First-principles data

Compound & Space group & Method & Result & lab value \\
\hline
TiWSbAs3 & C2/m & DFT (r2SCAN) & magnetic moment per atom 0.0 Bohr magnetons per atom & - \\
NiTi2S4 & P2/m & DFT (r2SCAN) & B$_0$ 80 GPa & - \\
Bi2O3 & P23 & a learned potential, on a structure that the potential relaxed and DFT didn't & equilibrium volume V$_0$ from ML force field relaxation only (no DFT relaxation) 17.27 A^3/atom; energy of formation ΔE$_f$ from a machine-learned interatomic potential at the geometry optimized with that potential rather than DFT -1.132 eV atom⁻¹; machine-learned force field energy above the hull of competing phases (MLFF-optimised geometry, not optimised by DFT) 50 meV/atom & Bi2O3 (P-421c): volume = 16.91 Å³/atom (diffraction); Bi2O3 (P21/c): formation enthalpy = -573.9 kJ/mol \\
Cd$_2$Zn$_2$PSeSBr & P2$_1$ & DFT (r2SCAN) & formation energy per atom -0.7 eV atom⁻¹ & - \\